{"formula": "monoclinic intermetallic Sc2Zr2Co2In5", "sg": "P2/m", "case": "(001)-oriented surface", "xc": "RPBE", "H adsorption energy (RPBE) [eV]": -0.54, "N adsorption energy (RPBE) [eV]": -0.55, "ΔE_H* − ΔE_N* (RPBE) [eV]": 0.01}
{"formula": "rhombohedral barium lutetium bismuth oxide Ba2LuBiO6", "sg": "R-3", "xc": "HSE06", "calculated bandgap energy [eV]": 3.46}
{"formula": "ZnAl2GeN4", "sg": "I-42m", "xc": "r2SCAN", "density [g cm⁻³]": 4.73, "ΔE vs. competing phases [meV/atom]": 9, "cohesive energy (E_coh) [eV atom⁻¹]": 4.93}
{"formula": "cubic vanadium aluminum carbide V3Al2C", "sg": "P4132", "xc": "r2SCAN", "bulk modulus B [GPa]": 200}
{"formula": "hexagonal FLaSe", "sg": "P63/mmc", "case": "neutral La vacancy, La-rich conditions", "xc": "r2SCAN", "formation energy E_f [eV]": 11.15}
{"formula": "orthorhombic rubidium lead bromide RbPbBr3", "sg": "Pnma", "xc": "r2SCAN+rVV10", "shear modulus [GPa]": 9, "E-modulus [GPa]": 24}
{"formula": "Zn2Te3O8", "sg": "C2/c", "xc": "r2SCAN+U, scaled to measurement", "E_em(Mn²⁺) from r²SCAN+U [eV]": 1.69}
{"formula": "aragonite-type BaCO3", "xc": "r2SCAN", "density [g cm⁻³]": 4.30, "ΔE vs. competing phases [meV/atom]": -391, "cohesive energy (E_coh) [eV atom⁻¹]": 6.09, "measured": "density = 4.2865 g/cm³ (witherite)"}
{"formula": "rhombohedral AlPSZn", "sg": "R3m", "case": "start: r²SCAN", "xc": "GW (G₀W₀@r2SCAN)", "calculated bandgap energy [eV]": 3.41}
{"formula": "ZnGaPS", "sg": "R3m", "xc": "r2SCAN", "density [g cm⁻³]": 4.11, "ΔE vs. competing phases [meV/atom]": 25, "cohesive energy (E_coh) [eV atom⁻¹]": 3.38}
{"formula": "cubic lanthanum manganese rhodium oxide LaMn3Rh4O12", "sg": "Im-3", "xc": "HSE06", "highest magnetic moment on any atom [μB]": 3.32, "net magnetization [T]": 0.00, "energy change from FM to the most stable non-FM ordering [meV per magnetic atom]": -10}
{"formula": "alacranite (As8S9)", "xc": "PBE0", "E_g (PBE0) [eV]": 3.08}
{"formula": "LaPtGa2", "sg": "Cmcm", "xc": "r2SCAN", "enthalpy of formation [eV atom⁻¹]": -0.96}
{"formula": "tetragonal copper beryllium aluminum telluride CuBe2AlTe4", "sg": "I-42m", "xc": "r2SCAN+rVV10", "enthalpy of formation [eV atom⁻¹]": -0.41}
{"formula": "monoclinic calcium gallium tin nitride Ca2GaSnN", "sg": "P21/m", "case": "(100)-oriented surface", "xc": "r2SCAN", "workfunction [eV]": 1.80}
{"formula": "Ca3WO6", "sg": "R-3", "xc": "HSE06", "calculated bandgap energy [eV]": 4.91, "measured": "Ca3WO6 (P21/c): band gap = 3.6 eV (powder, diffuse reflectance)"}